EuC2 (C2/c): theory against experiment

Volume: calculated: DFT-r2SCAN 16.91 Å³/atom | experiment: 18.70 Å³/atom (298 K, diffraction)
Net moment: calculated: DFT-r2SCAN 0 μB/atom | experiment: 2.233 μB (saturation moment per atom, ceramic, 2.5 K, vibrating sample magnetometry up to 14 T)